Simulation summary

HSE06 run on GeSi₂ in P-3m1, (0001) plane strained biaxially by -1.5% finished: computed smallest direct gap = 2.166 eV
evGW0@r2SCAN run on Cd₃Hg₂S₄Te in Imm2 finished: computed smallest direct gap = 0.684 eV
DD-RSH-CAM run on K2Na2STe in P4mm finished: computed smallest direct gap = 3.572 eV
HSE06 run on Ga2BP3 in Cmc21, +1.5% uniaxial strain along [010] finished: computed smallest direct gap = 2.109 eV
HSE06 run on BaCa₂Sb₂ in P-3m1 finished: computed smallest direct gap = 2.181 eV, hole mass (harmonic mean over directions) = 0.478 m_e
B3LYP run on Zn₂SnGeN₄ in I-4 finished: computed smallest direct gap = 2.272 eV, shear modulus (Hill average) = 86.98 GPa, Young's modulus (Hill average) = 219.6 GPa, elastic constant C11 = 221.0 GPa, elastic constant C12 = 114.3 GPa, elastic constant C13 = 121.5 GPa
PBEsol run on KAcTe₂ in P6₃/mmc finished: computed smallest direct gap = 2.019 eV
HSE06 run on SrAg2PbCl6 in R-3, at 3 GPa finished: computed smallest direct gap = 4.771 eV
r2SCAN+D3(BJ) run on GaCl₂I in C2/m, at 4.5 GPa finished: computed smallest direct gap = 3.517 eV
HSE06 run on TiSnO₄ in I-4m2 finished: computed smallest direct gap = 4.322 eV
HSE06 run on Pb2GeSSe2 in I4mm finished: computed smallest direct gap = 1.405 eV
evGW0@r2SCAN run on CsScCdCl₆ in P312 finished: computed smallest direct gap = 7.630 eV
PBE0 run on BSi₂As in I-42d, (001) plane strained biaxially by +1.5% finished: computed smallest direct gap = 1.267 eV
TASK run on 2H-SiC in P6₃mc, -3% strain applied along the [0001] axis finished: computed smallest direct gap = 4.849 eV; vs measured: unstrained SiC (cubic, F-43m): smallest direct gap = 6.0 eV (300 K)
WC run on K₂TiTeO₆ in Fm-3m finished: computed smallest direct gap = 1.282 eV
DD-RSH-CAM run on La₂Zr₂O₇ in C2/m finished: computed smallest direct gap = 7.280 eV
HSE06 run on BeZnPbTe₃ in Cc, cell parameters taken from BeZnCdTe₃ finished: computed smallest direct gap = 1.546 eV
MS-B86bl run on GaScIn₂N₄ in Cm, (100) plane strained biaxially by -1% finished: computed smallest direct gap = 1.811 eV
HSE06+D3(BJ) run on ZnGa2SiO6 in P-3m1 finished: computed smallest direct gap = 2.512 eV
HSE06 run on Cu₃AsS₄ in P-43m, -1% strain applied along the [110] axis (remark: doubtful) finished: computed smallest direct gap = 0.850 eV; vs measured: unstrained Cu3AsS4 (Pmn21): smallest direct gap = 1.44 eV (optical and photocurrent spectra)
GW (G0W0@r2SCAN) run on Al₂ZrO₅ in Cmcm, (001) plane strained biaxially by -0.5% finished: computed smallest direct gap = 7.378 eV
GW (G0W0@HSE06) run on BaPtWO6 in P312 finished: computed smallest direct gap = 3.917 eV
HISS run on MgHg₂SSe₂ in Cmc2₁ finished: computed smallest direct gap = 1.666 eV, hole mass (harmonic mean over directions) = 0.352 m_e
PBEsol+D3(BJ) run on LiCuP2 in C2/m (remark: doubtful: the gap is so narrow that the bands may be crossed or inverted) finished: computed smallest direct gap = 1.289 eV